DFT results

In2Te3 [#4] was studied in r2SCAN+rVV10, where its volume equals 38.0 Å³ per atom. As measured, In2Te3 (F-43m) has a volume of 35.18 Å³/atom (diffraction).

Tl2PbHfS4 [#15] was studied in hybrid DFT (HSE06), where its calculated minimum direct energy gap equals 2.34 eV.

AgCd(CO3)F [#188] was studied in DFT (r2SCAN), where its volume equals 13.2 Å³ per atom.

Cs2NiTe2 [#2] was studied in DFT (r2SCAN), where its ΔE_f equals -0.81 eV atom⁻¹.

Ti5GeTe2 [I4/mcm] was studied in DFT (r2SCAN), where its net magnetization equals 0.12 Bohr magnetons per atom.

Within DFT (r2SCAN), ThMn2GaC [#63] is found to have a largest site-resolved magnetic moment of 2.90 μ_B, a saturation magnetization of 0.00 T, a magnitude of the spin polarisation P at the Fermi energy of 0.0 % and an energy gain of the FM state over the most stable alternative spin configuration of -185 meV per magnetic atom.

NaTlF4 [#141] was studied in DFT (r2SCAN), where its volume equals 12.9 Å³ per atom.

Within DFT (r2SCAN), BaCuZnAs2 [#129] is found to have a volume of 22.0 Å³ per atom.

Within DFT (PBE), Na7LiTe [#129] is found to have a ΔE_f of -0.31 eV atom⁻¹.

Fe3CrO6 [#146] was studied in PBE+U, where its calculated density equals 5.04 g/cm^3.

LiGd2MoO6 [#12] was studied in DFT (r2SCAN), where its net magnetization equals 0.00 Bohr magnetons per atom.

CeFeO3 [Pnma] was studied in DFT (r2SCAN), where its volume equals 11.9 Å³ per atom.

KTiAs [P4/nmm] (double counting: fixed, kelvin: 600) was studied in PBEsol+DMFT at 600 K with a fixed double counting, where its magnetic-ion share of the DMFT DOS at the gap edge where that share is smaller (0 if gapless or if a wide band sets the gap) equals 0.0 %.

Within DFT (r2SCAN), MnFe2S4 [#82] is found to have a calculated density of 3.29 g/cm^3, a signed distance to the hull of all other phases (positive above) of 41 meV atom⁻¹ and a cohesive energy of the solid of 4.15 eV atom⁻¹.

Li2ZrSiO5 [#129] was studied in hybrid DFT (HSE06), where its calculated energy band gap equals 6.54 eV.

Within DFT (r2SCAN), CsTl2Cl6 [F-43m] is found to have a ΔE_f of -1.12 eV atom⁻¹.

Cs2Zn3S4 [C222] was studied in DFT (PBE), where its ΔE_f equals -0.95 eV atom⁻¹.

Cs2PdICl5 [#107] was studied in r2SCAN+rVV10, where its calculated density equals 4.15 g/cm^3, its signed distance to the hull of all other phases (positive above) equals 24 meV atom⁻¹ and its cohesive energy of the solid equals 2.98 eV atom⁻¹.

Within r2SCAN+U+rVV10, LiNiO2 [#2] (remark: the magnetic order is undecided) is found to have a net magnetization of 0.25 Bohr magnetons per atom.

ScCrB3 [Cmcm] was studied in DFT (r2SCAN), where its calculated density equals 4.44 g/cm^3, its signed distance to the hull of all other phases (positive above) equals 74 meV atom⁻¹, its cohesive energy of the solid equals 5.86 eV atom⁻¹ and its N(E_F) equals 0.27 per eV per atom.

Within DFT (r2SCAN), maricite NaMnPO4 [#62] is found to have a ΔE_f of -2.38 eV atom⁻¹.

Within DFT (r2SCAN), LiBe5 [#216] is found to have a net magnetization of 0.00 Bohr magnetons per atom.

Ac2NiHfO6 [#14] was studied in DFT (r2SCAN), where its net magnetization equals 0.00 Bohr magnetons per atom.

Within DFT (r2SCAN), Eu2PdSi3 [P6/mmm] is found to have a B_0 of 77 GPa.